DFT results

When Bi2Sb2Se3Te3 in Cm is calculated with r²SCAN+rVV10, the calculated band gap is 0.22 eV.

We ran HSE on a sheet of ThTe2I2 in C2/m (3 layers) and found that its calculated band gap is 1.69 eV.

We ran r²SCAN+rVV10 on BeBrCl in Ima2 and found that its calculated band gap is 6.33 eV.

When the MgZnO2(0 1 0) surface in C2/m (7.5 Å film) is calculated with RPBE, the calculated band gap is 1.05 eV. Experimentally, Mg0.5Zn0.5O (alloy) has a band gap of 4.5 eV (film, metastable solid solution).

We ran LDA on the hcp Ni(0001) surface (16.1 Å film) and found that its calculated band gap is 0.00 eV. In experiments on bulk Ni (Fm-3m), the band gap is 0 eV (a metal, no gap).

We ran GLLB-SC on the SnSiGe2(1 1 0) surface in I-42d (6.2 Å film, hydrogen-capped) and found that its calculated band gap is 2.11 eV.

We ran GGA-PBEsol on InGaO3 in R-3 and found that its calculated band gap is 1.75 eV. When InGaO3 (β-Ga2O3 type, C2/m) is measured, the band gap is 3.3 eV (approximate).

When SnBiSbTe4 in C2/m is calculated with rev-vdW-DF2, the calculated band gap is 0.18 eV.

We ran HSE06@PBE on CuAu-ordered GaAlAs2 and found that its calculated band gap is 1.81 eV.

We ran HSE06@PBE on a 2D sheet of 2H-WTe2 in P6_3/mmc (1 layer) and found that its calculated band gap is 1.51 eV. Measurements on WTe2 (Pmn21) find a band gap of 0.07 eV (nanostructure, 1 layer, micro-focus laser ARPES at 30-40 K).

When Rb2Sn2O3 in R-3m is calculated with HSE06@PBE, the calculated band gap is 1.48 eV.

We ran HSE on HfZrI8 in P2 and found that its calculated band gap is 2.62 eV.

When the CoFe(11-20) surface in P-6m2 (7.5 Å film) is calculated with r²SCAN, the calculated band gap is 0.00 eV. In the lab, bulk CoFe (phase not stated) shows a band gap of 0 eV (metallic, no gap).

We ran r²SCAN on the ZrTi4N5(0 0 1) surface in I4/m (8.6 Å film) and found that its calculated band gap is 0.00 eV.

When the (11-20) surface of BiSb in R3m (11.1 Å film) is calculated with GGA-PBEsol (remark: doubtful: the gap is so narrow that the bands may be crossed or inverted), the calculated band gap is 0.06 eV.

We ran HSE06@PBE on the GeSiO4(0 1 0) surface in P2_12_12 (7.0 Å film) and found that its calculated band gap is 4.55 eV.